{"compound": "Sr₃P₂S₈", "space_group": "P-3", "method": "r2SCAN+rVV10", "crystal density [g/cc]": 3.16, "cohesive energy Ec [eV atom⁻¹]": 4.28}
{"compound": "TiMn₂O₆", "space_group": "P4₂/mnm", "method": "r2SCAN meta-GGA", "heat of formation [eV atom⁻¹]": -2.4}
{"compound": "HfIrGe", "space_group": "F-43m", "method": "GGA-PBE", "crystal density [g/cc]": 12.58, "formation energy with respect to competing phases [meV/atom]": 123, "cohesive energy Ec [eV atom⁻¹]": 6.52, "N(EF) [per eV per atom]": 1.31}
{"compound": "MnScO3", "space_group": "R3", "method": "r2SCAN+U", "atomic volume [Å3/atom]": 11}
{"compound": "Mg5Au2P4", "space_group": "P-42m", "method": "GGA-PBE", "atomic volume [Å3/atom]": 21}
{"compound": "TlLiO₂", "space_group": "I4₁/amd", "method": "r2SCAN meta-GGA", "ion-clamped dielectric constant (r²SCAN)": 5.93}
{"compound": "RuSrSi₃", "space_group": "I4mm", "method": "GGA-PBE", "total magnetic moment per atom [μB/atom]": 0.0}
{"compound": "KNb6Se8", "space_group": "P-3", "method": "r2SCAN meta-GGA", "heat of formation [eV atom⁻¹]": -1.1}
{"compound": "KCs₂As", "space_group": "F-43m", "method": "r2SCAN+rVV10", "heat of formation [eV atom⁻¹]": -0.5}
{"compound": "MnNb2O6", "space_group": "P42/mnm", "method": "r2SCAN+U", "crystal density [g/cc]": 5.27, "formation energy with respect to competing phases [meV/atom]": 39, "measured": "MnNb2O6 (manganocolumbite, Pbcn): density 5.28 g/cm³"}
{"compound": "MgTiOsSn", "space_group": "F-43m", "method": "HSE06 hybrid DFT", "calculated energy band gap [eV]": 1.2}
{"compound": "CrGa₂S₄", "space_group": "C2/m", "method": "r2SCAN+rVV10", "heat of formation [eV atom⁻¹]": -0.8}
{"compound": "SrB₂C₄", "space_group": "Cmcm", "method": "r2SCAN meta-GGA", "crystal density [g/cc]": 3.03, "cohesive energy Ec [eV atom⁻¹]": 6.68, "N(EF) [per eV per atom]": 0.01}
{"compound": "Ni₃Rb₄F₁₂", "space_group": "P2/m", "method": "r2SCAN+U", "heat of formation [eV atom⁻¹]": -2.5}
{"compound": "CuMgSb", "space_group": "Pnma", "method": "r2SCAN meta-GGA", "atomic volume [Å3/atom]": 20, "measured": "CuMgSb (F-43m): volume 19.55 Å³/atom (diffraction)"}
{"compound": "SnICl", "space_group": "Pnma", "method": "r2SCAN+rVV10", "heat of formation [eV atom⁻¹]": -0.9}
{"compound": "Cu₅LaAs₃", "space_group": "Cmcm", "method": "r2SCAN meta-GGA", "heat of formation [eV atom⁻¹]": -0.4}
{"compound": "Cu(OH)F", "space_group": "P21/c", "method": "HSE06 hybrid DFT", "calculated energy band gap [eV]": 4.2}
{"compound": "V₆O₁₁", "space_group": "C2/c", "method": "a learned potential, on a structure that the potential relaxed and DFT didn't", "V_MLIP (MLIP-relaxed geometry, not DFT-relaxed) [Å3/atom]": 10.60, "energy of formation ΔEf from a machine-learned interatomic potential at the geometry optimized with that potential rather than DFT [eV atom⁻¹]": -2.450, "MLIP energy above competing phases (MLIP-relaxed structure, no DFT relaxation) [meV/atom]": 73, "measured": "V6O11 (P-1): volume 10.00 Å³/atom (diffraction), formation enthalpy -4096.8 kJ/mol (298 K)"}
{"compound": "Tl2InBr3", "space_group": "Amm2", "method": "a fit to the RPA's screening (on r2SCAN's bands)", "screening wave vector [Å⁻¹]": 1.14}
{"compound": "La2CrVO6", "space_group": "P21/c", "method": "r2SCAN+U", "crystal density [g/cc]": 6.61, "formation energy with respect to competing phases [meV/atom]": 0}
{"compound": "Cr₂NiCaO₆", "space_group": "C2/c", "method": "GGA-PBE", "crystal density [g/cc]": 4.11, "formation energy with respect to competing phases [meV/atom]": 122, "cohesive energy Ec [eV atom⁻¹]": 5.26}
{"compound": "ScCsSb₂", "space_group": "P-6m2", "method": "r2SCAN meta-GGA", "atomic volume [Å3/atom]": 38}
{"compound": "Na₄LiC₃N₅", "space_group": "I4mm", "method": "r2SCAN meta-GGA", "atomic volume [Å3/atom]": 12}